Computed values

## AgAl2S4 [P-42m], +1% biaxial strain in the (001) plane
BLYP results
calculated band gap Eg: 0.0 eV

## cesium potassium vanadium chloride (Cs₂KVCl₆) [No. 225]
r2SCAN meta-GGA results
remark: doubtful: the average over energy may be far from the value at the Fermi level itself, and can even change the other way
electronic density of states near the Fermi level (within about 0.2 eV): 0.793 states/eV per atom

## ordered Sr₀.₅Ca₀.₅NbO₃ [No. 31]
r2SCAN meta-GGA results
cell volume per atom: 13 Å^3/atom

## intermetallic V₅ReFe₄ [No. 123]
r2SCAN meta-GGA results
remark: doubtful
magnetic moment: 0.3 Bohr magnetons per atom

## ordered Ba₀.₅Sr₀.₅HgSb [No. 164], at 6 GPa
WC results
electronic density of states near the Fermi level (within about 0.2 eV): 0.307 states/eV per atom

## zirconium disulphide [No. 186], +0.5% biaxial strain in the (0001) plane
r2SCAN+rVV10 results
calculated band gap Eg: 1.3 eV
experiment: unstrained ZrS2 (1T, P-3m1): band gap = 1.7 eV

## As₃BiSe₆ [No. 11], -0.75% biaxial strain in the (001) plane
GGA-PBEsol results
calculated minimum direct band gap: 0.735 eV

## intermetallic Ag₂CuIn [No. 156]
r2SCAN meta-GGA results
formation enthalpy: 0.1 eV atom⁻¹

## LaY3Ag2 [P4/mmm], +1.2% uniaxial strain along [110]
BEEF-vdW results
cell volume per atom: 28 Å^3/atom

## intermetallic Gd₂Zn₂Cu [No. 12]
vdW-DF-cx+U results
calculated band gap Eg: 0.0 eV

## intermetallic MnFe₂Ni [No. 123]
PBEsol+DMFT results
calculated band gap Eg: 0.0 eV

## AsPuTe [No. 129]
WC results
magnetic moment: 1.6 Bohr magnetons per atom

## C30H12O4 [P-1], at 8 GPa
rVV10 results
harmonic mean of the directional hole effective masses: 0.924 m0

## CCsFO₃Sr [No. 187], -3% biaxial strain in the (11-20) plane, other dimensions held
r2SCAN meta-GGA results
CBM effective mass: 0.53 m0

## As₂In₅N₂P [No. 160]
HSE06 hybrid DFT results
calculated band gap Eg: 0.0 eV

## lithium gold antimonide (Li₄Au₃Sb) [No. 139]
PET-MAD-S 1.6 (machine-learned potential) results
formation enthalpy: -0.5 eV atom⁻¹

## intermetallic Y₄Pt₃Ga [No. 25], -1% biaxial strain in the (001) plane
HISS+SOC results
electronic density of states near the Fermi level (within about 0.2 eV): 0.567 states/eV per atom
strain energy per atom: 1.839 meV per atom
mean biaxial stress (tension positive): -1.343 GPa

## cobalt platinum silicide (Co₃Pt₂Si₅) [No. 123]
GGA-PBEsol results
remark: without LO-TO splitting
ω_max(Γ): 406 cm⁻¹

## intermetallic Hf₄InSn [No. 65]
GGA-PBEsol results
electronic density of states near the Fermi level (within about 0.2 eV): 0.501 states/eV per atom

## Li2MgI4 [P-1]
HSE06 hybrid DFT results
cell volume per atom: 31 Å^3/atom

## C₂N₂Se [No. 61]
r2SCAN+D3(BJ) results
harmonic mean of the directional hole effective masses: 1.938 m0

## vanadium telluride (VTe₃) [No. 11]
PBEsol+DMFT results
max. long-lived d moment (PM state): 0.812 Bohr magnetons
largest equal-time local magnetic moment of any d shell: 2.051 Bohr magnetons
quasiparticle mass renormalization: 1.897

## BrClFH₃Si [No. 62]
HSE06+D3(BJ) results
remark: doubtful
CBM effective mass: 2.83 m0

## PtPd2Au [P4/mmm], +3% biaxial strain in the (001) plane
HSE06 hybrid DFT results
electronic density of states near the Fermi level (within about 0.2 eV): 0.900 states/eV per atom
mean Fermi velocity ⟨vF⟩: 4.022 10⁵ m/s
mean biaxial stress (tension positive): 2.549 GPa

## tin hydride (SnH₈) [No. 119], at 1 GPa
DD-RSH-CAM results
calculated minimum direct band gap: 8.603 eV

## intermetallic Ca₂Cu [No. 62]
r2SCAN meta-GGA results
electronic density of states near the Fermi level (within about 0.4 eV): 0.673 states/eV per atom

## intermetallic MnRh₂Al₄ [No. 123]
GGA-PBEsol results
polycrystalline transverse sound velocity: 3.394 km/s
Debye temperature from elastic wave velocities: 465.7 K

## Mg2Pb5S5Se2 [Cm], -3% uniaxial strain along [010]
PET-MAD-S 1.6 (machine-learned potential) results
cell volume per atom: 25 Å^3/atom

## CaAuSb [P63mc], +0.8% biaxial strain in the (10-10) plane
PET-OMat-S (machine-learned potential) results
strain energy per atom: 0.675 meV per atom
mean biaxial stress (tension positive): 0.537 GPa

## silver indium ditelluride [No. 4]
DFT-LDA results
formation enthalpy: -0.1 eV atom⁻¹
experiment: AgInTe2 (I-42d): formation enthalpy = -115.1 kJ/mol (powder, 298 K, solid-state EMF at 420-489 K)

## potassium rubidium silver oxide (KRb₂Ag₃O₆) [No. 12], C2/m order with 67% unlike pairs
GGA-PBEsol results
total energy with respect to the P2/m-ordered phase: 0.138 meV per atom

## B₇NP₆ [No. 119], +3% biaxial strain in the (001) plane
HSEsol results
calculated band gap Eg: 1.2 eV